{"compound": "KBiO2", "space_group": "C2/c", "method": "rev-vdW-DF2", "ρ_calc [g/cm³]": 6.15, "energy above the lowest-energy combination of other phases [meV/atom]": -42}
{"compound": "F₄SnSr", "space_group": "P4/nmm, tetragonal", "method": "r2SCAN+rVV10", "volume per atom [Å³ per atom]": 18}
{"compound": "H₆SiSr", "space_group": "R3̄m, rhombohedral", "method": "G0W0@r2SCAN (with r2SCAN's spin-orbit coupling added)", "smallest direct bandgap in single-shot GW (G₀W₀) with spin–orbit effects [eV]": 5.17, "theoretical G0W0+SOC direct–fundamental gap difference [eV]": 0.98}
{"compound": "Al₂BaSi₂", "space_group": "Cmcm, orthorhombic", "experiment": "Al2BaSi2 (Pnma): volume = 23.12 Å³/atom (10 K, diffraction)", "method": "DFT (r2SCAN)", "volume per atom [Å³ per atom]": 24}
{"compound": "AgBiTe₂", "space_group": "R3̄m, rhombohedral", "method": "HSE06 with spin-orbit coupling", "SOC-included electronic gap at the HSE06 level [eV]": 0.15, "signed inversion gap at the HSE06 level (positive if normal, negative if inverted) [eV]": 0.54, "topological bandgap Eg,topo (HSE06) [eV]": 0.00}
{"compound": "Cu₃KTe₂", "space_group": "P1̄, triclinic", "method": "DFT (r2SCAN)", "theoretical smallest direct gap [eV]": 0.56}
{"compound": "Zr2Nb5", "space_group": "I4/mmm", "method": "DFT (PBEsol)", "volume per atom [Å³ per atom]": 19}
{"compound": "tetragonal BiBrO", "space_group": "P4/nmm, tetragonal", "experiment": "band gap = 2.75 eV", "method": "an optimally tuned hybrid with spin-orbit coupling", "theoretical E_gap [eV]": 3.2}
{"compound": "AsKMoO₆", "space_group": "Ima2, orthorhombic", "system": "ISPIN = 1", "method": "DFT (r2SCAN)", "ρ_calc [g/cm³]": 4.16, "cohesive energy per atom [eV/atom]": 4.75}
{"compound": "In4As2Se3", "space_group": "Imm2", "method": "DFT (r2SCAN)", "ion-clamped dielectric constant (r²SCAN)": 8.47}
{"compound": "LuIrSn", "space_group": "P-62m", "method": "r2SCAN+rVV10", "net magnetization [Bohr magnetons per atom]": 0.0}
{"compound": "CsRbO2", "space_group": "Pmmn", "method": "DFT (r2SCAN)", "formation energy [eV/atom]": -1.1}
{"compound": "GaLi₂Mg", "space_group": "F4̄3m, cubic", "method": "DFT (r2SCAN)", "formation energy [eV/atom]": -0.3}
{"compound": "Ge₂LaRu₂", "space_group": "I4/mmm, tetragonal", "method": "DFT (r2SCAN)", "ħω_p (r²SCAN) [eV]": 3.98, "r2SCAN square-wire resistivity ρ (w = 8 nm, T = 300 K) [micro-ohm cm]": 21.4, "phonon contribution to the resistivity at 77 K (Ziman formula, r2SCAN meta-GGA) [micro-ohm cm]": 3.28, "phonon-limited temperature coefficient of resistivity α (r2SCAN, 300 K) [% per K]": 0.36, "Drude mean free time of electrons at 300 K from the r2SCAN functional [fs]": 15.9, "electrical resistivity anisotropy ratio (max/min)": 2.73}
{"compound": "CdO₆Sb₂", "space_group": "P3̄1m, trigonal", "method": "a calculation of effective masses (r2SCAN on HSE06's structure, without spin-orbit coupling)", "average hole effective mass [mₑ]": 4.69, "conduction-band density of states effective mass [mₑ]": 0.27, "lightest principal electron mass [mₑ]": 0.26, "m*e along the heaviest axis [mₑ]": 0.31, "vertical energy gap from the conduction band edge to the next band up [eV]": 4.27, "hole density-of-states effective mass [mₑ]": 13.10}
{"compound": "Li₂₄O₃₁P₈", "space_group": "Cm, monoclinic", "system": "gap: G0W0", "method": "the Bethe-Salpeter equation (on r2SCAN's bands)", "BSE binding energy of the lowest singlet exciton [eV]": 1.784, "total oscillator strength f_tot of the first bright exciton [per nm³]": 0.36, "polarization-maximized oscillator strength of the lowest bright excitonic transition [per nm³]": 1.1, "ΔEST [meV]": 1427.0}